{"formula": "WTiNb2C4", "sg": "Pmm2", "xc": "MS2", "remark": "doubtful: it includes the strain energy of another functional's geometry", "formation enthalpy [eV per atom]": -0.11}
{"formula": "CuAu-ordered Ga0.5Al0.5N", "sg": "P-4m2", "case": "+3.38% shear strain between [100] and [001]", "xc": "PET-OMAD-S (machine-learned potential)", "remark": "without LO-TO splitting", "maximum zone-center phonon frequency (no LO-TO splitting) [cm^-1]": 684}
{"formula": "SnO", "sg": "Fm-3m", "xc": "LDA", "volume per atom [Å3/atom]": 15.7, "experiment": "SnO (P4/nmm): volume 17.48 Å³/atom (diffraction)"}
{"formula": "HfZr2Pd", "sg": "P4/mmm", "xc": "r²SCAN+D3(BJ)", "N(E) within ~0.2 eV of EF [states/eV per atom]": 0.839, "average Fermi velocity [10⁵ m/s]": 3.405}
{"formula": "InGeTe2", "sg": "R-3m", "xc": "SCAN", "computed electronic band gap [eV]": 0.00}
{"formula": "Na2Ca2SbBi", "sg": "P4mm", "xc": "HSE06", "lowest zone-center optical phonon frequency (negative if imaginary) [cm^-1]": -46.10}
{"formula": "CuAl5", "sg": "C2/m", "xc": "r2SCAN", "B0 [GPa]": 102}
{"formula": "Zr2Co2Ag", "sg": "Immm", "case": "-1.5% biaxial strain in the (001) plane", "xc": "HSE06", "remark": "doubtful: it relaxed to a cell whose proportions differ from the given one's by over 8%", "computed electronic band gap [eV]": 0.00}